Simulation summary

## BeO₂Zn [No. 122]
MACE-MPA-0 (machine-learned potential) results
E_form: -2.19 eV per atom

## CaF₆FeHg [No. 163]
r²SCAN results
magnetic moment per atom: 0.06 μB/atom

## NW₂ [No. 136]
PBEsol results
calculated band gap: 0.00 eV

## B20 NiSi
PBEsol results
atomic volume: 11.2 A^3/atom
expt.: NiSi (Pnma): volume 12.10 Å³/atom (diffraction)

## In2GaAl4P7 [Imm2], +1% biaxial strain in the (001) plane
LDA results
harmonic mean of the directional hole effective masses: 0.361 mₑ

## ordered Sn₁.₅Ge₁.₅N₄ [No. 5], +1% uniaxial strain along [100], other dimensions held
PBE results
calculated Eg^dir: 0.459 eV

## FeNiPdPt [No. 10], +3% uniaxial strain along [100]
PBE results
density of electronic states g(E) within roughly 0.2 eV on either side of the Fermi level: 1.108 states/eV per atom
mean magnitude of the group velocity on the Fermi surface: 2.903 10⁵ m/s
near-EF spin polarization: -65.70 %
highest spin moment of any atom: 3.167 Bohr magnetons
energy difference ΔE with respect to the unstrained lattice: 8.367 meV per atom
σ_uniaxial (tensile > 0): 6.375 GPa

## BaO₆PbTi₂ [No. 123]
PBEsol results
length of lattice vector a: 3.947 Å
c lattice constant: 7.881 Å
density: 7.254 g cm⁻³
nearest-neighbor distance averaged over all atoms: 2.129 Å

## ordered In₀.₅GaAl₀.₅O₃ [No. 146], -1.5% uniaxial strain along [1-100]
PBE results
calculated Eg^dir: 2.591 eV

## HfO₈V₃ [No. 71]
PBEsol results
magnetic moment per atom: 0.25 μB/atom

## Si-XII
GFN1-xTB (tight binding) results
atomic volume: 19.9 A^3/atom
expt.: Si (Fd-3m): volume 20.02 Å³/atom (300 K, diffraction)

## Co₄NbTi [No. 166]
PET-OMat-S (machine-learned potential) results
atomic volume: 12.4 A^3/atom

## IrSi₈Ti₇ [No. 6]
r²SCAN results
density of electronic states g(E) within roughly 0.4 eV on either side of the Fermi level: 0.467 states/eV per atom

## GeMoNb₂Si₅ [No. 8]
PET-OMat-S (machine-learned potential) results
atomic volume: 14.7 A^3/atom

## ordered KMgP₀.₅Sb₀.₅ [No. 156]
PBE results
remark: without LO-TO splitting
top zone-centre optical mode: 305 cm⁻¹

## AlF3 [Pm-3m], -1% biaxial strain in the (001) plane
r²SCAN results
remark: doubtful
harmonic mean of the directional hole effective masses: 2.218 mₑ